Experimentally, Cd3(BO3)2 (Pnnm) has a volume of 11.70 Å³/atom (290 K, diffraction). Calculations on kotoite-type cadmium orthoborate (treated as non-magnetic) with r2SCAN yield an atomic volume of 12 Å3/atom.
With r²SCAN+rVV10, we obtain for Pd3Se4 in R-3m an atomic volume of 19 Å3/atom.
With r²SCAN+rVV10, we obtain for SrCdGa3 in I-4m2 an atomic volume of 22 Å3/atom.
With r2SCAN, we obtain for Cu3InTe4 in I-42m an atomic volume of 27 Å3/atom.
Calculations on MnVO4 in C2/c with r²SCAN+U yield an atomic volume of 12 Å3/atom.
Calculations on Zr4GaC3 in P63/mmc with PBEsol yield an atomic volume of 15 Å3/atom.
Calculations on CuHf6N4 in Cmcm with r2SCAN yield an atomic volume of 13 Å3/atom.
With r²SCAN+rVV10, we obtain for Zn2Pb2SbP3 in C2 an atomic volume of 26 Å3/atom.